crystal; space group; case; theory; remark; energy of formation [eV per atom]; measured
monoclinic TaW3S2Se6; Pm, monoclinic; -; r2SCAN meta-GGA; doubtful: it includes the strain energy of another functional's geometry; -0.73; -
hexagonal HfS2 (hafnium sulfide); P6_3mc, hexagonal; -; PBE+D3(BJ); -; -1.69; -
Al4P2AsSb; P-42m; -; rSCAN; -; -0.55; -
orthorhombic KLiTa2O6 (potassium lithium tantalum oxide); Pmm2, orthorhombic; -; r2SCAN meta-GGA; doubtful: it includes the strain energy of another functional's geometry; -2.91; -
tetragonal TiRuNiAl intermetallic; P4mm, tetragonal; -; PET-OMat-S (machine-learned potential); -; -0.66; -
CoSi; P63/mmc; started as NiAs type; MACE-MPA-0 (machine-learned potential); -; -0.35; CoSi (P213): formation enthalpy -94.59 kJ/mol (298 K, Knudsen effusion mass spectrometry)
Rb2PdF6; Fm-3m; -; r2SCAN meta-GGA; -; -2.35; -
tetragonal Ba3Sr3Pb2S2 (barium strontium lead sulfide); P-4m2, tetragonal; -; DFT (PBEsol); -; -1.02; -
monoclinic In2GaAlO6 (indium gallium aluminum oxide); Cm, monoclinic; -; SevenNet-l3i5+D3(BJ) (machine-learned potential); -; -1.97; -
cubic AgCuNiSn intermetallic; F-43m, cubic; -; PET-OMat-S (machine-learned potential); -; 0.14; -
trigonal LiCu3Sn2 intermetallic; P-3m1, trigonal; -; AM05; -; 0.15; -
cubic LaYTi2Se6 (lanthanum yttrium titanium selenide); Fm-3m, cubic; -; revPBE; -; -1.15; -
trigonal GeBiSb3Te7; P3m1, trigonal; -; rVV10; -; -0.14; -
monoclinic PbSiO4; P2_1, monoclinic; -; DFT (PBE); -; -1.69; -
trigonal Pb2Mg2Se3Te; P3m1, trigonal; -; PET-MAD-S 1.6 (machine-learned potential); -; -0.86; -
hexagonal EuY2Ni9Ga6 intermetallic; P6/mmm, hexagonal; -; PBE+U; -; -0.51; -
Sr2ZrTiO6; P4/mmm; -; DFT (PBE); -; -3.20; -
rhombohedral MgCdSn2O6 (magnesium cadmium tin oxide); R3, rhombohedral; -; DFT (PBE); -; -1.75; -
wurtzite CuI; P6_3mc, hexagonal; -; DFT-LDA; doubtful: it includes the strain energy of another functional's geometry; -0.34; CuI (marshite, F-43m): formation enthalpy -67.8 kJ/mol (298 K)
orthorhombic IrPtGeSi; Pmn2_1, orthorhombic; -; DFT-LDA; -; -0.57; -
tetragonal Y3Ti3Al2C2 (yttrium titanium aluminum carbide); P4mm, tetragonal; -; PET-OMat-S (machine-learned potential); -; -0.37; -
rhombohedral LiNbO3 (lithium niobium oxide); R3m, rhombohedral; -; DFT (PBE); -; -2.54; LiNbO3 (R3c): formation enthalpy -1338 kJ/mol
Bi2Te3 (bismuth telluride); -; free-standing 2D crystal; PBE+D4; -; -0.14; -
rhombohedral ordered RuGe0.75Si0.25; R3, rhombohedral; -; PET-MAD-S 1.6 (machine-learned potential); -; -0.35; -
orthorhombic GdIrC4 (gadolinium iridium carbide); Pbam, orthorhombic; -; PBE+U; -; 0.36; -
tetragonal ScSr2S3F; I4mm, tetragonal; -; DFT (PBE); -; -2.29; -
tetragonal Mn2Co2N (manganese cobalt nitride); P4/mmm, tetragonal; -; DFT (PBEsol); doubtful; -0.07; -
rhombohedral ZrHfSnSrO6; R3m, rhombohedral; -; MACE-MPA-0 (machine-learned potential); -; -3.03; -
orthorhombic ordered Hf0.5Ti0.5Si2; F222, orthorhombic; -; r2SCAN meta-GGA; doubtful: it includes the strain energy of another functional's geometry; -0.47; -
trigonal Hf2TiO6 (hafnium titanium oxide); P-3m1, trigonal; -; DFT (PBEsol); -; -3.37; -
hexagonal Sc2Mn12GaGe11 (scandium manganese gallium germanide); P-6m2, hexagonal; -; DFT (PBE); -; -0.30; -
orthorhombic Ru2CTe; Pmn2_1, orthorhombic; -; DFT (PBE); -; 0.31; -